{"compound": "AlOZr3", "space_group": "Cmcm", "method": "HSE06", "formation energy per atom [eV atom⁻¹]": -1.38}
{"compound": "ordered Sr0.5Ca0.5CuAs", "space_group": "P-3m1", "system": "under uniaxial strain of +0.75% in the [0001] direction", "method": "r2SCAN", "cell parameter a [angstrom]": 4.202, "unit cell dimension c [angstrom]": 8.317, "density ρ [g/cm³]": 5.284, "⟨dNN⟩ [angstrom]": 2.680, "minimum distance from Ca to its nearest neighbors [angstrom]": 3.118, "largest Ca–ligand distance in the first coordination shell [angstrom]": 3.136}
{"compound": "BiLaTe", "space_group": "P4/nmm", "method": "PET-OMat-S (machine-learned potential)", "bulk elastic modulus [GPa]": 49}
{"compound": "PbS2Sn", "space_group": "Amm2", "method": "HSE06", "calculated bandgap [eV]": 0.99, "experiment": "PbS2Sn (Pnma): optical gap 1.05 eV"}
{"compound": "CoNbPtRu", "space_group": "Pmmm", "system": "-1.5% biaxial strain parallel to (001)", "method": "r2SCAN", "DOS near EF (about ±0.2 eV) [states/eV per atom]": 0.532, "mean Fermi speed [10⁵ m/s]": 4.635, "ΔE vs. the undeformed cell [meV/atom]": 10.47, "mean in-plane stress (negative in compression) [GPa]": -8.002}
{"compound": "CdLa2MnO6", "space_group": "R3", "system": "R3 ordering, 57% unlike pairs", "method": "r²SCAN+rVV10", "remark": "doubtful", "hole effective mass (harmonic mean over directions) [m_e]": 3.174}
{"compound": "As2GeS2Te2", "space_group": "Pmm2", "system": "using the GeSb2S2Te2 cell parameters", "method": "PBEsol", "DOS near EF (about ±0.4 eV) [states/eV per atom]": 0.339}
{"compound": "rock-salt SbY", "space_group": "Fm-3m", "method": "PBEsol", "cell volume per atom [Å³/atom]": 28.6, "experiment": "volume 29.28 Å³/atom (diffraction)"}